Computed values

According to r2SCAN+rVV10, tetragonal tungsten disilicide (001) covered by hexagonal LaCu2(10-10), lattice match 3 has an ideal work of separation of 3.39 J/m², a shortest interatomic distance across the interface of 2.17 angstrom and a work function difference (LaCu2 minus WSi2) of -0.816 eV.
At the DFT-r2SCAN level, Ag17Cu23 (P1, no. 1) shows a calculated band gap of 0.00 eV.
At the r2SCAN+rVV10 level, I4/mmm CsAuCl3(112) on Cmcm Ta3N5(001) shows an ideal work of separation of 0.585 J/m², a shortest interatomic distance across the interface of 2.41 angstrom and an interface dipole of 1.26 eV.
According to DFT-r2SCAN, cobalt digermanide (Cmce, no. 64) has a magnetic moment per atom of 0.00 μ_B/atom.
According to r2SCAN+rVV10, hexagonal silicon nitride (10-10) covered by CsCl-type NdCd(100) (remark: this method failed a lab check: work of separation) has an ideal work of separation of 3.07 J/m².
According to r2SCAN+rVV10, silver(111) deposited on TiO2-ended strontium titanate (001) has a film–substrate separation of 2.49 angstrom.
According to r2SCAN+rVV10, Tl(0001) on Ti-ended Ti2AlN(0001) (211 MAX structure) has an ideal work of separation of 2.34 J/m², a W_adh (upper limit 2 × metal surface energy) of 0.938 J/m², a Young's contact angle of 0 degrees and a film–substrate separation of 2.43 angstrom.
According to G0W0 with the Bethe-Salpeter equation (from r2SCAN), InY3O6 (R-3, no. 148) (remark: estimated for the indirect exciton, with the direct one at 5.47 eV) has a calculated G0W0+BSE optical gap of 5.30 eV. Experimentally, Y1.5In0.5O3 (alloy, Ia-3) has a band gap of 4.7 eV (film, UV-vis transmission).
According to r2SCAN+rVV10, Pmmn RuB2(100) on P42/mnm MgH2(100), fit 2 has a shortest interatomic distance across the interface of 1.22 angstrom and an interface dipole of 1.24 eV.
At the r2SCAN+rVV10 level, hexagonal lithium phosphide (10-10) covered by orthorhombic Pt3Ge2(001) (remark: this method failed a lab check: work of separation) shows an ideal work of separation of 1.28 J/m².
At the r2SCAN+rVV10 with HSE06 band edges level, a zinc-blende aluminum antimonide (110)/titanium dioxide (110) (P42/mnm) junction shows a VBO (AlSb relative to TiO2) of 2.53 eV and a CBO (AlSb relative to TiO2) of 0.709 eV.
At the r2SCAN+rVV10 level, Pm-3m NiAl(110) on Cmcm CrB(010) shows an ideal work of separation of 4.09 J/m², a shortest interatomic distance across the interface of 2.04 angstrom and a work function difference (NiAl minus CrB) of -0.162 eV.
According to r2SCAN+rVV10, tetragonal magnesium fluoride (101) covered by tetragonal iron platinum (101) (remark: this method failed a lab check: work of separation) has an ideal work of separation of 1.17 J/m².
According to r2SCAN+rVV10, rhombohedral trinickel diselenide (10-11) covered by tetragonal ditungsten boride (211) has an ideal work of separation of 2.99 J/m², a shortest interatomic distance across the interface of 1.92 angstrom and a work function difference (W2B minus Ni3Se2) of 0.201 eV.
According to r2SCAN+rVV10, zinc-blende aluminum antimonide (110) covered by orthorhombic Ru2Si(010) (remark: this method failed a lab check: work of separation) has an ideal work of separation of 2.58 J/m².
According to r2SCAN+rVV10 with HSE06 band edges, Pm-3m CsPbBr3(100) on Pm-3m BaSnO3(100) has a VBO (CsPbBr3 relative to BaSnO3) of 2.96 eV and a CBO (CsPbBr3 relative to BaSnO3) of 1.40 eV.